DFT results

Within PBEsol, CrN in P6$_3$/mmc is found to have an atomic volume of 7.8 Å³ per atom. Experimentally, CrN (Fm-3m) has a volume of 8.92 Å³/atom (diffraction).

Within r²SCAN, Cu$_3$Ir in C2/m is found to have an atomic volume of 12.4 Å³ per atom.

Within PBEsol, Ru$_5$Sc$_4$Y in P4/mmm is found to have an atomic volume of 16.5 Å³ per atom.

Ir4SiGe in Pmn21 was studied in PET-OMat-S (machine-learned potential), where its atomic volume equals 14.2 Å³ per atom.

Al$_4$Ga$_4$SSe$_7$ in P3m1 (+4.5% biaxial strain in the (0001) plane) was studied in HSE06+D3, where its atomic volume equals 26.4 Å³ per atom.

Within PBEsol, Cd6SSe2Te3 in Pm is found to have an atomic volume of 30.4 Å³ per atom.

Within PET-OMat-S (machine-learned potential), N$_2$NbZr in C2/m is found to have an atomic volume of 11.6 Å³ per atom.

Within PBEsol, Cd$_5$Se$_7$Zn$_2$ in R3m (+0.5% biaxial strain in the (0001) plane) is found to have an atomic volume of 26.7 Å³ per atom.